Simulation summary

Crystal  Symmetry  Case  Functional  Remark  ΔH_f [eV/atom]  observed
TiTaAl4  Amm2  -  DFT (PBEsol)  -  -0.34  -
Ag3Pd  I4/mmm  -  r2SCAN meta-GGA  -  -0.07  -
ordered PbS0.5Se0.5  R-3m  -  SevenNet-l3i5 (machine-learned potential)  -  -0.55  -
ordered Hf0.5Ti0.5Si  P21/m  -  optB86b-vdW  doubtful: it includes the strain energy of another functional's geometry  -0.78  -
AlCo2Nb  P4/mmm  -  DFT (PBEsol)  doubtful: it includes the strain energy of another functional's geometry  -0.34  -
Sn2GeSeTe2  P3m1  -  r2SCAN meta-GGA  -  -0.22  -
Mo3S4Se2  Cm  sheet, 1 layer  PET-MAD-S 1.6+D3(BJ) (machine-learned potential)  -  -0.88  -
Hf2TiZrO8  P-42m  -  DFT (PBEsol)  -  -3.50  -
In2HfSiO7  Cm  -  DFT (PBE)  -  -2.39  -
D019 Co3Mo  P63/mmc  -  r2SCAN meta-GGA  doubtful: it includes the strain energy of another functional's geometry  0.11  formation enthalpy = -21.2 kJ/mol (298 K, solid-electrolyte emf data)
B11 CuTi  -  -  DFT (PBE)  -  -0.14  formation enthalpy = -22.2 kJ/mol, or -0.115 eV/atom (powder, calorimetry)
InAl2P2As  Imm2  -  DFT (PBE)  doubtful: it includes the strain energy of another functional's geometry  -0.48  -
Mo2CrN3  P-6m2  -  DFT (PBE)  doubtful: it includes the strain energy of another functional's geometry  -0.35  -
calcite-type AlBO3  R-3c  -  MACE-MPA-0 (machine-learned potential)  -  -2.87  -
MoTaS2Te2  Cm  -  PBE+D3(BJ)  -  -0.64  -
ZnNaAs  P4/nmm  -  PBE+D3(BJ)  doubtful: it includes the strain energy of another functional's geometry  -0.42  -
TiNbSr2O6  P4/mmm  -  r²SCAN+rVV10  doubtful: it includes the strain energy of another functional's geometry  -3.40  -
GaLuIn2O6  R3  -  PBE+D3  -  -2.11  -
GaAlIn4P6  P1  -  DFT-LDA  doubtful: it includes the strain energy of another functional's geometry  -0.29  -
WZn6TeN8  Pm  -  PET-OMat-S (machine-learned potential)  -  -0.05  -
YAl5N6  P2/m  -  DFT (PBEsol)  -  -1.29  -
SrCl2  P-62m  -  PBE+D4  doubtful: the cell isn't fully relaxed  -2.68  SrCl2 (Fm-3m): formation enthalpy = -828.4 kJ/mol (298 K)
Ge5SiAsP5  Cm  -  PBEsol+D3(BJ)  doubtful: it includes the strain energy of another functional's geometry  -0.02  -
ordered FeSn0.5Ge0.5  P-6m2  -  LAK  doubtful: it includes the strain energy of another functional's geometry  0.31  -